1. YScGa2O6 (P-3m1), -1.5% biaxial strain in the (10-10) plane: PBEsol cell volume per atom 11.5 Å3/atom
2. Ca2MgF6 (Immm): SevenNet-0 (machine-learned potential) cell volume per atom 12.7 Å3/atom
3. NaCl-type LaSb: PBE cell volume per atom 35.1 Å3/atom [observed: volume 33.93 Å³/atom (diffraction)]
4. AuCoGd$_{3}$ (C2/m): PBE+U cell volume per atom 25.2 Å3/atom
5. MgCuSn2H6 (Amm2): rev-vdW-DF2 cell volume per atom 13.7 Å3/atom
6. hexagonal close-packed Nb: PBEsol cell volume per atom 18.0 Å3/atom [observed: Nb (Im-3m): volume 17.98 Å³/atom (diffraction)]
7. HgLaNiSi (Cmmm), biaxial ε$_{∥}$ = -1%, (001) plane: PET-OMat-S (machine-learned potential) cell volume per atom 20.6 Å3/atom
8. Ca$_{2}$O$_{6}$TiZr (P4mm): PBEsol cell volume per atom 13.0 Å3/atom